Calculated properties

Ra$_2$BiTaO$_6$ in No. 155 by HSE → calculated band gap 3.05 eV
WCoP in No. 189 by GGA-PBE → net magnetic moment μ 0.00 Bohr magnetons per atom
Lu6FePb2 in P-62m by r²SCAN → density ρ 10.81 g cm⁻³, formation energy ΔE$_{cp}$ relative to the most competing phases 22 meV per atom, cohesive energy (E$_{coh}$) 4.37 eV/atom
MnTiO4 in I41md by r2SCAN+U → calculated band gap 1.35 eV
NbVO$_4$ in No. 109, transition: Curie by r2SCAN+rVV10 fit to orders → MFA Curie temperature from a fit to different magnetic orderings 205 K, θ$_{CW}$ (fit to energies of magnetic configurations) 205 K, magnon bandwidth W from a fit to the energies of magnetic configurations 111 meV, spin-wave stiffness D from energy mapping 68 meV Å²
ordered Sr$_{0.5}$Ca$_{0.5}$MnO$_3$ in No. 31 by r2SCAN+U → net magnetic moment μ 0.00 Bohr magnetons per atom
AgCd2InSe4 in I-42m by r2SCAN+rVV10 → density ρ 5.66 g cm⁻³, formation energy ΔE$_{cp}$ relative to the most competing phases 1 meV per atom, cohesive energy (E$_{coh}$) 3.02 eV/atom
Na$_5$GaO$_4$ in No. 59 by r²SCAN → heat of formation -1.70 eV/atom
Rb3Na2Ni2F12 in R3m by r2SCAN+U → largest atomic magnetic moment 2.21 Bohr magnetons, μ$_{0M}$ 0.12 T
BaCdSi$_2$O$_6$ in No. 15 by r²SCAN → formation energy ΔE$_{cp}$ relative to the most competing phases 21 meV per atom
Ce$_2$RhPt$_4$Si$_3$ in No. 129 by r²SCAN (remark: the magnetic order is undecided) → largest atomic magnetic moment 0.90 Bohr magnetons, μ$_{0M}$ 0.01 T, abs((N_↑ − N_↓)/(N_↑ + N_↓)) at E$_F$ 24 %, magnetic energy difference ΔE = E$_{other}$ − E$_{FM}$ (lowest-energy other order) 0.0 meV per magnetic atom
spinel-type Li$_2$MoO$_4$ by GGA-PBE → heat of formation -2.16 eV/atom; vs experimental value: Li2MoO4 (R-3): formation enthalpy -363.36 kcal/mol (298 K)
CuMn7O12 in Im-3 by r²SCAN → heat of formation -1.87 eV/atom
graţianite (Bi$_2$MnS$_4$) by r2SCAN+rVV10 → mean atomic volume 23.3 A^3/atom
Cu$_4$O$_3$ in No. 141 by r2SCAN+rVV10 → mean atomic volume 11.7 A^3/atom; vs experimental value: volume 12.09 Å³/atom (diffraction)
BaCu$_5$Ge$_3$ in No. 63 by r²SCAN → net magnetic moment μ 0.00 Bohr magnetons per atom
Na3Fe2O4 in C2/c by r²SCAN → mean atomic volume 12.6 A^3/atom
Sr$_2$Fe$_3$As$_4$ in No. 68 by r²SCAN → heat of formation -0.65 eV/atom
Yb$_2$Ta$_3$Ge$_4$ in No. 14 by r²SCAN → density ρ 11.83 g cm⁻³, formation energy ΔE$_{cp}$ relative to the most competing phases -25 meV per atom, cohesive energy (E$_{coh}$) 5.43 eV/atom, total density of states (TDOS) at E$_F$ 0.69 per eV per atom
Li$_4$Rh$_8$Sn$_3$ in No. 221 by r²SCAN → mean atomic volume 14.8 A^3/atom
Ba$_3$HgSn$_2$ in No. 31 by r2SCAN+rVV10 → heat of formation -0.69 eV/atom
Ba$_3$CrO$_5$ in No. 140 by r2SCAN+U+rVV10 → net magnetic moment μ 0.00 Bohr magnetons per atom
Fe$_3$BN$_3$ in No. 99 by r²SCAN → mean atomic volume 9.8 A^3/atom
KNi2CoO6 in Cm by r2SCAN+rVV10 → density ρ 4.09 g cm⁻³, formation energy ΔE$_{cp}$ relative to the most competing phases -33 meV per atom, cohesive energy (E$_{coh}$) 4.62 eV/atom
CaRe$_2$B$_6$ in No. 71 by GGA-PBE → net magnetic moment μ 0.00 Bohr magnetons per atom
CaEu$_2$H$_6$ in No. 139 by r2SCAN+U, with Eu²⁺ and U = 5 eV → lowest empty 4f level in r2SCAN+U 9.0 eV, energy position of the topmost occupied 4f state from r²SCAN+U -1.0 eV
Li$_2$PbGeS$_4$ in No. 121 by HSE → calculated band gap 3.06 eV; vs experimental value: band gap 2.41 eV (tetragonal)
LaCo$_2$Ni$_2$B$_4$ in No. 81 by GGA-PBE → heat of formation -0.41 eV/atom
FeGe$_2$AsO$_8$ in No. 71 by r2SCAN+U → calculated band gap 1.65 eV
BiCu3Ir4O12 in Im-3 by r²SCAN → density ρ 10.63 g cm⁻³, formation energy ΔE$_{cp}$ relative to the most competing phases 106 meV per atom, cohesive energy (E$_{coh}$) 4.65 eV/atom, total density of states (TDOS) at E$_F$ 0.20 per eV per atom
KLiPbCl$_6$ in No. 146 by r2SCAN+rVV10 → mass of Cl$_2$ liberated in step 1 per unit mass of starting material 7.6 %
alpha-Ti$_2$O$_3$, non-spin-polarized by r2SCAN+U → modulus of elasticity in shear 104 GPa, Young's modulus 269 GPa; vs experimental value: Ti2O3 (α-Al2O3 type, R-3c): shear modulus 93.92 GPa (300 K, Hill average of single-crystal constants, ultrasonic pulse)